| Compound | Symmetry | Case | Theory | Remark | Result | measured |
|---|---|---|---|---|---|---|
| AlReO4 | I41md | - | r2SCAN | - | formation energy from the elements -2.31 eV per atom | - |
| Zn₉CuO₁₀ | P1 | - | r2SCAN+U+rVV10 | - | incompressibility 151 GPa | - |
| FeZnO₂ | Pna2₁ | - | r2SCAN+U | - | incompressibility 135 GPa | - |
| ZrBi₂CaS₆ | C2/m | - | r2SCAN | - | calculated lowest direct bandgap 1.97 eV | - |
| Pd₁₃Co₂Ti₅ | C2/m | (20-1) face | r2SCAN | - | E_surf 2.00 J/m^2 | - |
| Zr6Si | P21/m | - | r2SCAN | - | net magnetization 0.00 Bohr magnetons per atom | - |
| Be₁₃C₅N₂ | I-4m2 | - | HSE06 | - | calculated band gap Eg 2.25 eV | - |
| TcBaO₃ | P6₃/mmc | (10-10) face | r2SCAN | - | E_surf 1.03 J/m^2 | - |
| MoGa₂BaS₆ | P6₃/mcm | - | r2SCAN | the magnetic order is undecided | net magnetization 0.00 Bohr magnetons per atom | - |
| TcMnF₆ | P2/c | - | r2SCAN | - | D_calc 4.09 g/cm3; energy relative to the most stable decomposition products 22 meV/atom; cohesive energy 4.49 eV per atom | - |
| Mg5VO6 | P4/mmm | - | r2SCAN | - | volume per atom 9.4 Å³ per atom | - |
| Li5Fe4CoAs5 | P4/n | - | r2SCAN | - | D_calc 4.93 g/cm3; energy relative to the most stable decomposition products 13 meV/atom; cohesive energy 3.53 eV per atom | - |
| Rh₂Sb | Pnma | - | r2SCAN | - | volume per atom 16.1 Å³ per atom | volume 15.89 Å³/atom (diffraction) |
| Ni₂SrSi | Pmmn | - | r2SCAN | - | formation energy from the elements -0.51 eV per atom | - |
| Al₂ZnS₄ | P2₁ | - | r2SCANh | - | net magnetization 0.00 Bohr magnetons per atom | - |
| AlMn₂Ge₂ | P4/nmm | - | r2SCAN | - | volume per atom 15.3 Å³ per atom | - |
| PbPd₉ | Cmmm | (131) face | r2SCAN | - | electron work function 4.72 eV | - |
| Sn₄CrTi₂ | P4/mmm | - | r2SCAN | - | net magnetization 0.67 Bohr magnetons per atom | - |
| V₃Sn₂S₆ | R-3 | - | r2SCAN | - | volume per atom 20.2 Å³ per atom | - |
| Rh₄VNb₂LiSb₃Te | P-42m | - | r2SCAN | - | incompressibility 138 GPa | - |
| Ga3S4 | P21/c | - | r2SCAN+rVV10 | - | D_calc 3.52 g/cm3; energy relative to the most stable decomposition products 54 meV/atom; cohesive energy 3.81 eV per atom | - |
| ScGeO₅B | P2₁/c | - | r2SCAN+rVV10 | - | volume per atom 9.6 Å³ per atom | - |
| Al₂ZnGeSe₆ | P2 | - | r2SCAN+rVV10 | - | volume per atom 24.5 Å³ per atom | - |
| Fe₄NaN₄ | P-3m1 | - | r2SCAN | - | D_calc 4.91 g/cm3; energy relative to the most stable decomposition products 22 meV/atom; cohesive energy 4.47 eV per atom; total DOS at the Fermi energy 0.12 per eV per atom | - |